Task: estimate the r2SCAN-L result for tetragonal Ce3Ni2O6 [I4/mmm, tetragonal] (remark: doubtful: it includes the strain energy of another functional's geometry).
Answer: E_f -2.76 eV atom⁻¹

Task: estimate the r2SCAN meta-GGA result for monoclinic Al2B2SbAs3 [Cm, monoclinic].
Answer: E_f -0.01 eV atom⁻¹

Q: What does HSE06 hybrid DFT give for tetragonal GdSnS [P4/nmm, tetragonal]?
A: The E_f is -1.16 eV atom⁻¹.

Q: What does r2SCAN+rVV10 give for SrPbBr2Cl2 [P-4m2]?
A: The E_f is -2.04 eV atom⁻¹.

Task: estimate the GGA-PBEsol result for Rb2InScS4 [P-3m1].
Answer: E_f -1.35 eV atom⁻¹

Task: estimate the DFT-LDA result for Sr2YBiO6 [C2/m].
Answer: E_f -2.92 eV atom⁻¹

Q: What does r2SCAN meta-GGA give for trigonal AlY2LuO6 [P3m1, trigonal]?
A: The E_f is -3.46 eV atom⁻¹.

Task: estimate the PET-OMat-S (machine-learned potential) result for ScMoN3 [Ama2].
Answer: E_f -0.90 eV atom⁻¹

Q: What does WC give for trigonal NaTlCu2Te2 [P-3m1, trigonal]?
A: The E_f is -0.29 eV atom⁻¹.

Task: estimate the r2SCAN meta-GGA result for NaScPb2O6 [R3].
Answer: E_f -1.82 eV atom⁻¹

Task: estimate the GGA-PBEsol result for Pt4AlGa3Ge4 [P-43m].
Answer: E_f -0.54 eV atom⁻¹

Q: What does r2SCAN meta-GGA give for tetragonal ordered Sn0.5Ge1.5C3 [I-4m2, tetragonal]?
A: The E_f is 0.86 eV atom⁻¹.

Task: estimate the mBEEF result for hexagonal RbAuTe [P6_3/mmc, hexagonal].
Answer: E_f -0.86 eV atom⁻¹

Task: estimate the PET-OMAD-S (machine-learned potential) result for Pb2SiGe5 [Cm].
Answer: E_f 0.21 eV atom⁻¹

Task: estimate the HSE06 hybrid DFT result for CaLaPdZn2 [Imm2].
Answer: E_f -0.52 eV atom⁻¹

Q: What does GGA-PBEsol give for tetragonal BaIrRhP2 [I-4m2, tetragonal]?
A: The E_f is -0.98 eV atom⁻¹.

Q: What does HSE06+D3(BJ) give for monoclinic ordered Hf0.5Zr0.25Ti0.25SSe [C2/m, monoclinic]?
A: The E_f is -1.62 eV atom⁻¹.

Q: What does GGA-PBEsol give for NaBiTe2 [R3m]?
A: The E_f is -0.50 eV atom⁻¹.

Q: What does SCAN+rVV10 give for rhombohedral H3OCl [R3m, rhombohedral] (remark: doubtful: it relaxed to a cell whose proportions differ from the given one's by over 8%)?
A: The E_f is -0.99 eV atom⁻¹.

Task: estimate the WC result for cubic ScNi4In [F-43m, cubic].
Answer: E_f -0.45 eV atom⁻¹

Task: estimate the SevenNet-l3i5 (machine-learned potential) result for tetragonal Sr5LaMg2Ag4 [I4/mmm, tetragonal].
Answer: E_f -0.19 eV atom⁻¹

Task: estimate the DFT-LDA result for Ti2NbBi [P4/mmm].
Answer: E_f -0.21 eV atom⁻¹

Task: estimate the DFT-LDA result for MgGeP2 [I-42d] (remark: doubtful: it includes the strain energy of another functional's geometry).
Answer: E_f -0.31 eV atom⁻¹

Q: What does MACE-MPA-0 (machine-learned potential) give for LiHg2GaTe4 [I-42m]?
A: The E_f is -0.41 eV atom⁻¹.

Task: estimate the DFT-LDA result for zinc-blende GaN.
Answer: E_f -0.71 eV atom⁻¹
Experiment gives GaN (P63mc) a formation enthalpy of -160 kJ/mol (298 K, thermochemical tables).

Q: What does r2SCAN meta-GGA give for trigonal LaTiBiO6 [P312, trigonal]?
A: The E_f is -2.53 eV atom⁻¹.

Task: estimate the HSE06 hybrid DFT result for tetragonal CaZn3Ga [I4mm, tetragonal] (remark: doubtful: it includes the strain energy of another functional's geometry).
Answer: E_f -0.27 eV atom⁻¹

Q: What does rMS-RPBEl give for tetragonal NbZr2CN2 [I4mm, tetragonal] (remark: doubtful: it includes the strain energy of another functional's geometry)?
A: The E_f is -1.18 eV atom⁻¹.

Task: estimate the HSE06+D3(BJ) result for rhombohedral GaS [R-3m, rhombohedral] (remark: doubtful: it includes the strain energy of another functional's geometry).
Answer: E_f -0.82 eV atom⁻¹
Measurements on GaS (hexagonal, P63/mmc) find a formation enthalpy of -209.2 kJ/mol (298 K).

Q: What does DFT-LDA give for yavapaiite-type BaGeP2O8?
A: The E_f is -2.63 eV atom⁻¹.

Q: What does optB86b-vdW give for tetragonal TaVCo2Sb2 [P-4m2, tetragonal]?
A: The E_f is -0.19 eV atom⁻¹.

Q: What does WC give for cubic Pt6AuAs [Fm-3m, cubic] (remark: doubtful: it includes the strain energy of another functional's geometry)?
A: The E_f is 0.02 eV atom⁻¹.